HSE gives CdAlSiN3 (P21) an average volume per atom of 11 Å³ per atom.
r2SCAN+rVV10 gives YSeO3F (P21/m) an average volume per atom of 16 Å³ per atom.
LDA predicts that MgTe (Cmc21) has an average volume per atom of 33 Å³ per atom. Experiment gives MgTe (P63mc) a volume of 32.42 Å³/atom (diffraction).
LDA predicts that Zr3Ti3Al2Si (P-62m) has an average volume per atom of 18 Å³ per atom.
GGA-PBEsol predicts that LiAg2Cu2 (Cmcm) has an average volume per atom of 14 Å³ per atom.
HSE gives Ag2CdGeTe4 (I-4) an average volume per atom of 32 Å³ per atom.
r2SCAN+rVV10 gives Nb3Se2 (I4/mmm) an average volume per atom of 20 Å³ per atom.
vdW-DF3-opt2 gives ZrSn2S5Se (P3m1) an average volume per atom of 23 Å³ per atom.
MACE-MPA-0 (machine-learned potential) gives Pd2P4S11O (P2) an average volume per atom of 22 Å³ per atom.
MS-PBEl gives ZrAu2Ga (Fm-3m) an average volume per atom of 18 Å³ per atom.
optB88-vdW gives Ir7Rh2 (P-31m) an average volume per atom of 15 Å³ per atom.
HISS gives Sc2Te (I4/mmm) (+3% biaxial strain in the (001) plane) an average volume per atom of 23 Å³ per atom.